Simulation summary

formula; symmetry; case; theory; atomic volume [Å3/atom]; lab value
In6Ga2Te7S; Amm2; -; GGA-PBE; 32; -
Ga4PN3; P-43m; -; GFN1-xTB (tight binding); 15; -
fluorite TiO2; -; -; GGA-PBE; 9; TiO2 (P42/mnm): volume = 10.40 Å³/atom (diffraction)
YSc4In2N7; R3m; -1% biaxial strain in the (11-20) plane; GGA-PBEsol; 12; -